Compound; Symmetry; Case; Functional; Remark; Result; experimental value
PbH3BrClF; Pnma; at 1 GPa; rVV10; -; lowest optical phonon at the zone centre (negative if imaginary) 17.21 cm⁻¹; -
Mn-Co-Pt-Ni compound Mn2Co3PtNi2; No. 25; -; MACE-MPA-0 (machine-learned potential); -; volume 12.2 Å³/atom; -
C4H16Cl4FeN2; P21/c; -; HSE06+D3(BJ); -; largest spin moment on one atom 3.599 μB; -
K2Zn2STeSe; No. 8; -; PBEsol0; -; computed smallest direct gap 3.235 eV; -
Co3Ni3GeSi5; No. 25; -1.5% biaxial strain in the (001) plane; DFT (LDA); -; "density of states within about 0.4 eV of the Fermi level 0.447 states/eV per atom; spin polarisation near the Fermi level -13.22 %; largest spin moment on one atom 0.408 μB"; -
Sc11Fe3Ir; Fm-3m; -; DFT (PBE); -; largest spin moment on one atom 0.000 μB; -
Y4AuAsSe2; P2/m; +0.8% uniaxial strain along [010]; DFT (r2SCAN); -; "lattice constant a 7.117 Å; lattice constant b 4.089 Å; lattice constant c 7.211 Å; density 6.571 g/cm³; mean distance to the nearest neighbour 2.898 Å; shortest distance from Au to its first shell of neighbours 2.897 Å"; -
magnesium vanadium oxide Mg4VO5; No. 87; spins parallel; DFT (PBEsol); -; volume 9.4 Å³/atom; -
potassium phosphide KP6; No. 221; -; PET-OMAD-S (machine-learned potential); -; "elastic constant C11 16.46 GPa; elastic constant C12 27.37 GPa; elastic constant C44 -1.47 GPa"; -
Bi3SbSeTe5; No. 160; +2% biaxial strain in the (0001) plane; HSE06+D3; -; volume 33.5 Å³/atom; -
Sr3As2O8; R-3m; -; DFT (r2SCAN); -; energy of formation -2.55 eV/atom; formation enthalpy -800.7 kcal/mol, or -2.671 eV/atom (single crystal, 298 K)
Y3SiC; No. 221; -; DFT (r2SCAN); -; "density 4.621 g/cm³; mean distance to the nearest neighbour 2.596 Å; lattice constant a 4.795 Å; mean distance from the Si site to its 12 nearest neighbours 3.391 Å"; -
Ti-Pt compound Ti3Pt; No. 221; -; SevenNet-l3i5 (machine-learned potential); without LO-TO splitting; top optical phonon 145 cm-1; -
Cr-Ga compound CrGa; No. 221; -; DFT (PBEsol); -; net moment 0.00 μB/atom; -
tantalum gallium germanide Ta2GaGe; No. 194; -; rSCAN; -; density of states within about 0.2 eV of the Fermi level 0.547 states/eV per atom; -
AgAlGeO4; No. 82; -; DFT (r2SCAN); doubtful; hole mass (harmonic mean over directions) 4.633 m_e; -
scandium molybdenum boride ScMo2B6; No. 191; -; hybrid DFT (HSE06); -; volume 8.8 Å³/atom; -
hafnium tantalum titanium oxide HfTaTi2O8; No. 12; -; PET-OMat-S (machine-learned potential); -; lowest optical phonon at the zone centre (negative if imaginary) 48.31 cm⁻¹; -
magnesium metagermanate (MgGeO3); No. 146; -; hybrid DFT (HSE06); -; computed band gap 4.68 eV; MgGeO3 (Pbca): optical gap 5.68 eV (polycrystal, 295 K, diffuse reflectance)
W-Au compound WAu7; No. 225; -; DFT (r2SCAN); -; "density 18.70 g/cm³; mean distance to the nearest neighbour 2.906 Å; lattice constant a 8.218 Å; mean distance from the Au site to its 12 nearest neighbours 2.906 Å"; -
Cr5B3; I4/mcm; +1.5% biaxial strain in the (001) plane; HISS; -; computed band gap 0.00 eV; unstrained Cr5B3 (I4/mcm): band gap 0 eV (metallic, no gap)
Au-Cu compound Au7Cu; No. 139; -; EAM (force field); -; bulk modulus 164 GPa; -
iron arsenide Fe3As; No. 194; -; r²SCAN+SOC; -; net moment 2.03 μB/atom; -
magnesium cadmium zinc sulfide Mg2CdZnS4; No. 8; -; PET-MAD-S 1.6 (machine-learned potential); -; "shear modulus (Hill average) 22.16 GPa; Young's modulus (Hill average) 59.50 GPa; Poisson's ratio (Hill average) 0.343; longitudinal speed of sound in a polycrystal 5.314 km/s; transverse speed of sound in a polycrystal 2.600 km/s; elastic Debye temperature 308.2 K"; -
tungsten manganese selenide W3MnSe8; No. 166; -; OFR2; -; "density of states within about 0.4 eV of the Fermi level 0.535 states/eV per atom; spin polarisation near the Fermi level 12.63 %; largest spin moment on one atom 3.153 μB"; -
VPt3; Pm-3m; -; DFT (PBEsol); -; "density of states within about 0.2 eV of the Fermi level 1.071 states/eV per atom; spin polarisation near the Fermi level 73.95 %; largest spin moment on one atom 1.390 μB"; VPt3 (phase not stated): ordered moment 1 μB (for V, 1.7 K, atomically ordered)
sodium selenate (Na2SeO4); No. 63; -; DFT (PBEsol); -; computed band gap 3.33 eV; -
Ba-Ir-Pb compound BaIrPb; No. 129; -; PBEsol+SOC; -; computed band gap 0.00 eV; -
ordered TiS0.5Se1.5; No. 25; -; rVV10; -; energy of formation -1.03 eV/atom; -
silver copper tin telluride Ag2CuSnTe4; No. 5; -; DFT (PBEsol); -; "density of states within about 0.4 eV of the Fermi level 0.441 states/eV per atom; energy relative to the I-42m order -7.515 meV/atom"; -
strontium bismuth telluride Sr3Bi2Te6; No. 166; -; r²SCAN+D3(BJ); -; hole mass (harmonic mean over directions) 0.603 m_e; -
niobium molybdenum lead germanide Nb3Mo3PbGe; No. 146; +3% uniaxial strain along [0001]; DFT (PBEsol); -; volume 16.8 Å³/atom; -